First-principles data

With r²SCAN, we obtain for orthorhombic MgPt2Al2 intermetallic [Pmmn] a near-Fermi-level density of states (DOS, window half-width ≈ 0.4 eV) of 0.385 states/eV per atom.
Calculations on a neutral La vacancy defect (7-fold site) in triclinic lanthanum platinum germanide La3Pt3Ge [P-1] (28-atom simulation cell) with r²SCAN yield a mean radial shift ⟨Δr⟩ of the defect's first neighbours (negative if inward) of 0.120 Å and a maximum displacement of a host atom from its unrelaxed position of 0.471 Å.
With r2SCAN-L, we obtain for the (110) facet of orthorhombic AgCu9 intermetallic [Pmmm] (6.3 Å slab) (remark: doubtful) an E_vac − EF of 4.69 eV.
Calculations on the (010) facet of monoclinic francium thallium iodide Fr2Tl3I5 [C2/m] (5.1 Å slab) with r²SCAN yield an ionization potential of 5.30 eV.
Calculations on RuPt2O6 [P-31m] with optB88-vdW yield an average volume per atom of 11.8 Å^3/atom.
With PBEsol, we obtain for a (010) film of In5P2Sb3 (about 9 Å thick (on the ordered crystal's own axes), with Al for the outermost In) a near-Fermi-level density of states (DOS, window half-width ≈ 0.2 eV) of 0.492 states/eV per atom.
With PBEsol, we obtain for Cd at the Mo position in rhombohedral MoAl5 intermetallic [R-3c] (site fraction 1/8) a ΔE_sub of 3.20 eV.
Calculations on a neutral Sr interstitial in tetragonal strontium palladium tin arsenide Sr2Pd4Sn3As [P-4m2] (30-atom simulation cell) with r2SCAN+SOC yield a near-Fermi-level density of states (DOS, window half-width ≈ 0.4 eV) of 0.461 states/eV per atom.
With r²SCAN, we obtain for the (11-20) facet of rhombohedral cesium gallium fluoride Cs3GaF6 [R-3] (10.1 Å slab) (remark: doubtful: the cells may differ in a second way, such as a distortion that only some of them made, so their differences needn't come from the stated change) a surface energy of 0.30 J/m2.
Calculations on Ta at the Zr position in monoclinic magnesium zirconium titanium nitride Mg2ZrTiN4 [P2/m] (site fraction 1/4) with PET-MAD-S 1.6+D3(BJ) (machine-learned potential) yield a ΔE_sub of 0.69 eV.
With PET-OMAD-S (machine-learned potential), we obtain for a neutral Sc interstitial in trigonal scandium zinc aluminum germanide Sc3ZnAl3Ge2 [P31m] (vs. pure elements, 27 atoms/cell) a formation energy of 3.26 eV.
With r²SCAN, we obtain for rhombohedral cesium copper arsenide Cs5CuAs2 [R-3m] a formation energy from the elements of -0.44 eV per atom.
With rev-vdW-DF2, we obtain for a neutral In-on-Sn antisite (5-fold site) in Ba2In4GeSn3 [P-4m2] (30-atom cell) a near-Fermi-level density of states (DOS, window half-width ≈ 0.4 eV) of 0.372 states/eV per atom.
Calculations on a neutral C vacancy defect (next to 1 Si) in monoclinic GeSiCSn [Pm] (vs. pure elements, 32 atoms/cell) with r2SCAN+SOC (remark: doubtful: it includes the strain energy of another functional's geometry) yield a formation energy of -0.01 eV.
Calculations on orthorhombic AuHS [Aem2] with rVV10 yield an average volume per atom of 18.6 Å^3/atom.
Calculations on the (001) surface of KAgF3 [Pnma] (12.0 Å film) with r²SCAN yield a mean distance to the closest neighbouring atom of 2.191 Å, a film thickness (nucleus to nucleus) of 11.05 Å and a closest atom–atom distance of 2.019 Å.
Calculations on monoclinic bismuth sulfide Bi4S3 [C2/m] with rev-vdW-DF2 yield an average volume per atom of 28.3 Å^3/atom. Measurements on Bi4S3 (R-3m) find a volume of 27.83 Å³/atom (diffraction).
Calculations on a neutral Ge-on-Si antisite (site 2 of 5) in trigonal Ge2Si5C [P3m1] (32-atom simulation cell) with GFN1-xTB (tight binding) yield a near-Fermi-level density of states (DOS, window half-width ≈ 0.4 eV) of 0.166 states/eV per atom.
Calculations on orthorhombic TlSbO4 [Cmmm] with GW (G0W0 from r2SCAN) yield a theoretical minimum direct energy gap of 1.029 eV.
With r²SCAN, we obtain for a neutral Pt vacancy defect in orthorhombic RhPtPdSn intermetallic [Pmmm] (32-atom simulation cell) a near-Fermi-level density of states (DOS, window half-width ≈ 0.4 eV) of 0.748 states/eV per atom.
Calculations on C at the N position (next to 3 Mo and 3 W) in hexagonal tungsten molybdenum chromium nitride WMo2CrN4 [P-6m2] (site fraction 1/16) with optB88-vdW+U yield a near-Fermi-level density of states (DOS, window half-width ≈ 0.4 eV) of 0.497 states/eV per atom.
With TM, we obtain for a neutral Sb vacancy defect (site 2 of 3) in rhombohedral In4PSb3 [R3m] (vs. pure elements, 32 atoms/cell) (remark: doubtful: it includes the strain energy of another functional's geometry) a formation energy of 2.15 eV.
Calculations on P substituting for O (site 4 of 4) in NaI3O8 [P-4] (6.25% P) with r²SCAN yield a total spin moment per cell of 1 μ_B and a maximum site-projected spin moment of 0.546 μ_B.
Calculations on a neutral Ti-on-Co antisite (site 2 of 2) in TiCo4Al5 [P4/mmm] (40-atom cell, from the pure elements) with HSE06 (remark: doubtful: it includes the strain energy of another functional's geometry) yield a formation energy of 2.58 eV.